Q: What does DFT (PBE) give for ordered Cd0.5Zn0.5SnO3 (space group R3)?
A: The cell volume per atom is 12.7 Å³ per atom.

Q: What does PET-OMAD-S (machine-learned potential) give for wurtzite indium antimonide?
A: The cell volume per atom is 34.6 Å³ per atom.
Experimentally, InSb (F-43m) has a volume of 34.12 Å³/atom (diffraction).